Computed values

When zincblende cadmium selenide is calculated with DFT-PBE, the B_0 is 45 GPa. Experimentally, CdSe (wurtzite, P63mc) has a bulk modulus of 53 GPa.

When W3NbS8 [P-6m2, No. 187] is calculated with GFN1-xTB (tight binding), the B_0 is 60 GPa.

We ran DFT-PBEsol on SnSi5 [I-4m2] and found that its B_0 is 82 GPa.

We ran DFT-PBE on InGaN2 [P3m1, No. 156] and found that its B_0 is 139 GPa.

When YScSi2O7 [C2/c] (C2 order with 33% unlike pairs) is calculated with MACE-MPA-0 (machine-learned potential), the B_0 is 146 GPa.

When CdZnS2 [R3m, No. 160] is calculated with PET-OMat-S (machine-learned potential), the B_0 is 59 GPa.

When LiScS2 [P-6m2, No. 187] is calculated with DFT (LDA), the B_0 is 68 GPa.

When TaHfC2 [P4/mmm, No. 123] is calculated with PET-OMat-S (machine-learned potential), the B_0 is 271 GPa.

When W2GeSiO8 [Cmm2] is calculated with SevenNet-l3i5 (machine-learned potential), the B_0 is 227 GPa.

When H4CaMgO4 [C2/m, No. 12] is calculated with SevenNet-l3i5+D3(BJ) (machine-learned potential), the B_0 is 54 GPa.

When cubic tin monophosphide is calculated with PET-OMat-S (machine-learned potential), the B_0 is 66 GPa.

When cubic BiGaO3 is calculated with DFT-r2SCAN, the B_0 is 202 GPa.

When CaBi2O6 [P42/mnm, No. 136] is calculated with MACE-MPA-0 (machine-learned potential), the B_0 is 95 GPa.

We ran DFT-PBEsol on tiemannite (mercuric selenide) and found that its B_0 is 51 GPa. When HgSe (F-43m) is measured, the bulk modulus is 50 GPa.

We ran MACE-MPA-0 (machine-learned potential) on CaVSi [P4/nmm, No. 129] and found that its B_0 is 56 GPa.

We ran PET-MAD-S 1.6 (machine-learned potential) on Zr3Si3N8 [Pm] and found that its B_0 is 177 GPa.

We ran RPBE on SiGe [P3m1, No. 156] and found that its B_0 is 71 GPa.

When B2NP [P-6m2, No. 187] is calculated with DFT (LDA), the B_0 is 98 GPa.

We ran MACE-MPA-0 (machine-learned potential) on Pb3SSe2 [P-3m1] and found that its B_0 is 45 GPa.

We ran EAM (force field) on Co3Pd5Ni2 [P3m1, No. 156] and found that its B_0 is 169 GPa.

When Pd2GeSi [P21, No. 4] is calculated with SevenNet-l3i5 (machine-learned potential) (remark: doubtful: it relaxed to a cell whose proportions differ from the given one's by over 8%), the B_0 is 138 GPa.

When Sn3Ge7C2 [Cm] is calculated with PET-OMAD-S (machine-learned potential), the B_0 is 73 GPa.

When perovskite barium tin oxide is calculated with DFT-PBE, the B_0 is 133 GPa. When BaSnO3 (Pm-3m) is measured, the bulk modulus is 145.87 GPa (ceramic, 298 K, 95% dense, derived from measured E and G).

We ran SevenNet-l3i5 (machine-learned potential) on rocksalt zirconium monocarbide [Fm-3m, No. 225] and found that its B_0 is 224 GPa. Experimentally, it has a bulk modulus of 206 GPa (298 K).

We ran PET-OMAD-S (machine-learned potential) on In2GaBi3 [P3m1, No. 156] and found that its B_0 is 36 GPa.

When YSc2InN4 [I4/mmm, No. 139] is calculated with r2SCAN+D3(BJ), the B_0 is 196 GPa.

We ran DFT (LDA) on bcc chromium metal (remark: doubtful) and found that its B_0 is 314 GPa. Experimentally, it has a bulk modulus of 160.2 GPa.

When Zn3Hg3S3TeSe2 [P31m, No. 157] is calculated with PET-OMAD-S (machine-learned potential), the B_0 is 57 GPa.

When Pb6HgZnSe8 [P2/m, No. 10] is calculated with GFN1-xTB (tight binding), the B_0 is 81 GPa.

When Y2AlN3 [P-3m1, No. 164] is calculated with PET-OMat-S (machine-learned potential), the B_0 is 170 GPa.

We ran Stillinger-Weber (force field) on Hg4SSe2Te [P3m1, No. 156] and found that its B_0 is 51 GPa.

We ran PET-OMat-S (machine-learned potential) on PdFeTe2Se2 [P2/m] (remark: doubtful: it relaxed to a cell whose proportions differ from the given one's by over 8%) and found that its B_0 is 34 GPa.